Simulation summary

- tetragonal ZrO2: HSE06 calculated band gap 5.71 eV; vs lab value: band gap = 5.8 eV (tetragonal)
- rhombohedral Sr6CaZrB6O18 (3-2-12) surface (R-3, No. 148): r²SCAN (remark: about 1.8 eV less on a face of like energy) semilocal electron affinity 1.32 eV, semilocal ionisation energy 6.19 eV
- monoclinic TlGe3SbTe5 (Cm, No. 8), neutral Te vacancy (VTe): r2SCAN+rVV10 change of the net moment by a vacancy 0.00 μB
- tetragonal Zn4Au2Sr (P4_2/mnm, No. 136): r²SCAN formation energy -0.43 eV per atom
- HfSiSe (P4/nmm): r2SCAN+rVV10 formation energy -1.13 eV per atom
- triclinic Nb24GaLa7O72 (P1, No. 1): PBEsol calculated band gap 2.10 eV
- ZrTiPd (Amm2): r2SCAN+rVV10 volume 17.9 Å³ per atom
- triclinic GaZn3AgSe5 (P1, No. 1): r2SCAN+rVV10 formation energy -0.69 eV per atom
- Fe7Ni (Im-3m), (100) surface: r²SCAN adsorption energy of whole H2O in r2SCAN -0.59 eV
- orthorhombic GaCdSbTe (010) surface (Pmn2_1, No. 31): band alignment in G0W0 (on r2SCAN's bands) ionisation energy by G0W0 5.40 eV, electron affinity by G0W0 at the most stable face 4.31 eV
- Sr2Cu(PO4)2 (C2/m): r²SCAN magnetic moment 0.00 μB per atom
- orthorhombic Al3Pd3ZrY2 (131) surface (Amm2, No. 38): r2SCAN+rVV10 surface energy 1.62 J/m²
- monoclinic In7Cu8BiSe8S8 (021) surface (C2, No. 5): r²SCAN surface energy 0.39 J/m²
- pyrochlore Sn2Er2O7: the study of doping limits (r2SCAN, against HSE06's band edges) n-type doping limit below the conduction-band bottom 0.41 eV, p-type doping limit above the valence-band top 1.01 eV
- tetragonal U5O4S5 (001) surface (I4/mmm, No. 139): r²SCAN surface energy 0.50 J/m²
- K2Y2Bi2S (I4/mmm): r2SCAN+rVV10 magnetic moment 0.00 μB per atom
- orthorhombic GaNi3La3 (Cmcm, No. 63): r²SCAN elongation of the equilibrium shape 1.15, flatness of the equilibrium shape 1.056, share of the equilibrium shape on its main form of face 23 %, mean surface energy of the equilibrium shape 0.94 J/m², formation energy of a 5 nm particle -0.241 eV per atom, sphericity of the equilibrium shape 0.96
- hexagonal Sn3Ti5 (0001) surface (P6_3/mcm, No. 193): r²SCAN work function 3.56 eV
- tetragonal TaTe4 (P4/mcc, No. 124): r²SCAN volume 30.3 Å³ per atom; vs lab value: TaTe4 (P4cc): volume = 28.89 Å³/atom (diffraction)
- rhombohedral AlGeTe (R-3m, No. 166): evGW0 calculated band gap 1.46 eV
- tetragonal Pd4CaAs2 (P4_2/mnm, No. 136): r²SCAN volume 17.3 Å³ per atom
- Mg3BN3 (P63/mmc): GW (G0W0@r2SCAN) calculated band gap 3.29 eV
- orthorhombic ReW2Ti (010) surface (Immm, No. 71): PBEsol surface energy 3.33 J/m²
- ZnAl2Se4 (I-4), neutral Se vacancy, Se-rich: r²SCAN formation energy 3.53 eV